DFT results

Formula  Space group  Method  Result  experimental value
tetragonal K$_2$MnBr$_4$Cl$_2$  I4/mmm, #139  r2SCAN+U+rVV10  largest sphere-integrated spin magnetisation 3.34 Bohr magnetons  -
tetragonal Sc$_5$Co$_2$In$_2$Ga  P4/mbm, #127  r2SCAN meta-GGA  largest sphere-integrated spin magnetisation 0.74 Bohr magnetons; splitting between spin-up and spin-down bands averaged over the top 1 eV of filled states 0.037 eV; splitting between spin-up and spin-down bands averaged over the bottom 1 eV of empty states 0.025 eV; largest transport spin polarization 13 %; E(best non-AM order) − E(best AM order) -1.3 meV per magnetic atom  -
orthorhombic ScFe$_2$In  Pmma, #51  r2SCAN meta-GGA  largest sphere-integrated spin magnetisation 2.58 Bohr magnetons; E(best non-AM order) − E(best AM order) -301 meV per magnetic atom  -
La3MnPd12  P4/mmm  r2SCAN meta-GGA  largest sphere-integrated spin magnetisation 4.28 Bohr magnetons  -
triclinic LaMnN$_3$  P-1, #2  r2SCAN meta-GGA  largest sphere-integrated spin magnetisation 2.51 Bohr magnetons  -
cubic V$_3$Sn  Pm-3n, #223  r2SCAN meta-GGA  largest sphere-integrated spin magnetisation 1.51 Bohr magnetons  -
cubic Ba$_2$MnTaS$_6$  Fm-3m, #225  r2SCAN meta-GGA  largest sphere-integrated spin magnetisation 3.82 Bohr magnetons  -
orthorhombic Cr$_2$IrB$_2$  Pnnm, #58  r2SCAN meta-GGA  largest sphere-integrated spin magnetisation 2.40 Bohr magnetons; E(best non-AM order) − E(best AM order) -37 meV per magnetic atom  -
cubic Nb$_6$FeIn  Pm-3, #200  r2SCAN meta-GGA  largest sphere-integrated spin magnetisation 2.68 Bohr magnetons  -
orthorhombic La$_2$Co$_2$Rh$_3$B$_4$  Fmmm, #69  r2SCAN meta-GGA  largest sphere-integrated spin magnetisation 0.24 Bohr magnetons  -
monoclinic Ca$_3$ZnCoO$_6$  C2/c, #15  r2SCAN+U  largest sphere-integrated spin magnetisation 0.96 Bohr magnetons; splitting between spin-up and spin-down bands averaged over the top 1 eV of filled states 0.020 eV; splitting between spin-up and spin-down bands averaged over the bottom 1 eV of empty states 0.013 eV; E(best non-AM order) − E(best AM order) 0.1 meV per magnetic atom  -
monoclinic Co2ZnB  C2/m  r2SCAN meta-GGA  largest sphere-integrated spin magnetisation 1.28 Bohr magnetons  -
Mn4O(PO4)2  P21/c  r2SCAN+U  largest sphere-integrated spin magnetisation 4.21 Bohr magnetons; E(best non-AM order) − E(best AM order) -2.0 meV per magnetic atom  -
NiHfF6  R-3  r2SCAN+U  largest sphere-integrated spin magnetisation 1.77 Bohr magnetons  -
tetragonal Ni$_9$Al$_2$Sb  P4/mmm, #123  r2SCAN meta-GGA  largest sphere-integrated spin magnetisation 0.35 Bohr magnetons  -
monoclinic LaAgMgFeO$_6$  Pc, #7  r2SCAN+U  largest sphere-integrated spin magnetisation 3.25 Bohr magnetons; E(best non-AM order) − E(best AM order) -13 meV per magnetic atom  -
triclinic MnVO$_3$  P-1, #2  r2SCAN+U  largest sphere-integrated spin magnetisation 4.07 Bohr magnetons  -
orthorhombic PaSeBr  Pmmn, #59  r2SCAN+rVV10  largest sphere-integrated spin magnetisation 1.03 Bohr magnetons  -
monoclinic Mn$_2$CrSbO$_6$  P2$_1$/c, #14  r2SCAN+U  largest sphere-integrated spin magnetisation 4.21 Bohr magnetons; E(best non-AM order) − E(best AM order) -2.6 meV per magnetic atom  ordered moment 4.8 μB (for Mn, 2 K, neutron powder diffraction)
monoclinic Cs$_2$PaNpSe$_4$  P2/m, #10  r2SCAN+rVV10  largest sphere-integrated spin magnetisation 3.81 Bohr magnetons  -
monoclinic Co$_2$VTe$_3$  P2$_1$/m, #11  r2SCAN+rVV10  largest sphere-integrated spin magnetisation 1.42 Bohr magnetons  -
U2Tc3Si5  P4/mnc  r2SCAN meta-GGA  largest sphere-integrated spin magnetisation 2.05 Bohr magnetons; splitting between spin-up and spin-down bands averaged over the top 1 eV of filled states 0.017 eV; splitting between spin-up and spin-down bands averaged over the bottom 1 eV of empty states 0.020 eV; E(best non-AM order) − E(best AM order) 3.6 meV per magnetic atom  -
orthorhombic MoO(PO$_4$)  Fdd2, #43  r2SCAN+U  largest sphere-integrated spin magnetisation 0.44 Bohr magnetons; splitting between spin-up and spin-down bands averaged over the top 1 eV of filled states 0.015 eV; splitting between spin-up and spin-down bands averaged over the bottom 1 eV of empty states 0.020 eV; E(best non-AM order) − E(best AM order) 0.1 meV per magnetic atom  -
orthorhombic Ni$_6$Cu$_5$Ga  Immm, #71  r2SCAN meta-GGA  largest sphere-integrated spin magnetisation 0.15 Bohr magnetons  -
monoclinic NpHBr$_6$  C2/m, #12  r2SCAN+rVV10  largest sphere-integrated spin magnetisation 2.36 Bohr magnetons  -
SrCu7O12  Im-3  r2SCAN meta-GGA  largest sphere-integrated spin magnetisation 0.57 Bohr magnetons; E(best non-AM order) − E(best AM order) -26 meV per magnetic atom  -
rhombohedral LaCo$_2$Ga  R-3m, #166  r2SCAN meta-GGA  largest sphere-integrated spin magnetisation 1.72 Bohr magnetons  -
orthorhombic BaCoN$_3$  Cmcm, #63  r2SCAN meta-GGA  largest sphere-integrated spin magnetisation 1.41 Bohr magnetons  -
monoclinic CaV$_3$O$_5$  P2$_1$/m, #11  r2SCAN+U  largest sphere-integrated spin magnetisation 2.00 Bohr magnetons; E(best non-AM order) − E(best AM order) -41 meV per magnetic atom  -
hexagonal Sr$_3$CoN$_3$  P6$_3$/m, #176  r2SCAN meta-GGA  largest sphere-integrated spin magnetisation 2.19 Bohr magnetons  -
CsCrOsO6  P312  r2SCAN meta-GGA  largest sphere-integrated spin magnetisation 1.98 Bohr magnetons  -
rhombohedral LaCrAs$_2$  R-3m, #166  r2SCAN meta-GGA  largest sphere-integrated spin magnetisation 3.12 Bohr magnetons  -